Q: What does PBEsol+D3(BJ) give for orthorhombic In3PAs2 (#20) (remark: doubtful: it includes the strain energy of another functional's geometry)?
A: The energy of formation is -0.1 eV/atom.

Measurements on CuAlO2 (R-3m) find a volume of 10.04 Å³/atom (diffraction).
Q: What does DFT (LDA) give for delafossite CuAlO2 (R-3m)?
A: The volume is 10 Å³/atom.

Task: estimate the PBE+D3(BJ)-ATM+SOC result for hexagonal ordered Sc0.5Al0.5N (#187).
Answer: theoretical band gap 1.8 eV

Task: estimate the DFT-PBEsol result for orthorhombic WGeSi (#72) (+2.4% uniaxial strain along [010]).
Answer: density of states within about 0.4 eV of the Fermi level 0.196 states/eV per atom, energy relative to the unstrained cell 9.986 meV/atom and uniaxial stress, positive in tension 9.359 GPa

Experiment gives SiC (P63mc) a density of 3.217 g/cm³ (6H, X-ray) and a = 3.07 Å (6H, 300 K).
Q: What does rev-vdW-DF2 give for 6H-silicon carbide (#186) (started as P63mc)?
A: The density is 3.187 g/cm³, the mean distance to the nearest neighbour is 1.892 Å, the lattice constant a is 3.090 Å, the lattice constant c is 15.16 Å and the shortest distance from Si to another atom is 1.891 Å.

Task: estimate the DFT (r2SCAN) result for rhombohedral Nb4TiCN4 (#160).
Answer: lattice constant a 3.097 Å, lattice constant c 38.35 Å, density 7.625 g/cm³, mean distance to the nearest neighbour 2.174 Å, shortest distance from Nb to its first shell of neighbours 2.166 Å and longest distance from Nb to its first shell of neighbours 2.263 Å

Q: What does PET-OMAD-S (machine-learned potential) give for tetragonal SrHf2W2S6 (#123)?
A: The lowest optical phonon at the zone centre (negative if imaginary) is -78.05 cm⁻¹.

Task: estimate the DFT-PBE result for tetragonal ordered Ga0.4Al0.6P (#119) (at 6 GPa).
Answer: theoretical smallest direct gap 1.511 eV